Simulation summary

We ran GW (G0W0@r²SCAN) on MgAl2O4 [R3m, no. 160] (-2.4% axial strain in the [11-20] direction) and found that its calculated VBM–CBM gap is 7.7 eV.

When Ti2Rh2MgZn [C2/m, no. 12] is calculated with PBEsol, the R(589 nm) is 51.87 %, the optical constant n at 589 nm is 3.117, the optical extinction coefficient at a wavelength of 589 nm is 2.992, the optical constant n at 193 nm is 1.020 and the optical extinction coefficient at a wavelength of 193 nm is 1.996.

When Al3MoRu2 [P4/mmm, no. 123] (using the Ti3MoRu2 cell parameters) is calculated with SevenNet-0 (machine-learned potential), the elastic stiffness coefficient c44 is 58.30 GPa, the ν_VRH is 0.376, the polycrystalline longitudinal sound velocity is 5.014 km s⁻¹, the transverse wave speed cT in a polycrystalline solid is 2.234 km s⁻¹ and the ΘD (elastic) is 303.7 K.

When Co3Rh5 [P4/mmm, no. 123] is calculated with PBEsol, the total magnetic moment per atom is 0.6 μB/atom.

We ran SevenNet-0 (machine-learned potential) on tialite (Al2TiO5) (+2.4% (001) biaxial strain) and found that its V/N is 11 Å^3/atom.

We ran PBEsol on Bi-IV (-2.25% (010) biaxial strain) and found that its V/N is 30 Å^3/atom. In experiments on unstrained Bi (R-3m), the volume is 35.07 Å³/atom (78 K, diffraction).

When SrAg3Al2 [P6/mmm, no. 191] (-1.5% axial strain in the [0001] direction) is calculated with r²SCAN (remark: doubtful), the E(ε) − E(0) is 1.937 meV atom⁻¹.

We ran r²SCAN on Mn3Co4Al [Cmmm, no. 65] (+2.25% (001) biaxial strain) and found that its total magnetic moment per atom is 1.5 μB/atom.

We ran HSE06 on Cd2ZnWO6 [P21/c, no. 14] ([001], [010] shear strain component = +4.5%) and found that its calculated VBM–CBM gap is 3.9 eV.

We ran r²SCAN+rVV10 on Pb2CGe [R3m] (+1.5% uniaxial strain along [0001]) and found that its D(E) averaged from about 0.2 eV below to about 0.2 eV above EF is 0.242 states/eV per atom and its mean Fermi speed is 5.830 10⁵ m/s.

When ordered CdS0.6Te0.4 [Imm2, no. 44] (+1.5% (010) biaxial strain) is calculated with r²SCAN, the V/N is 29 Å^3/atom.

When C16H22O8 [P-1, no. 2] (at 3 gigapascals) is calculated with evGW@r²SCAN, the calculated Eg (direct) is 5.920 eV.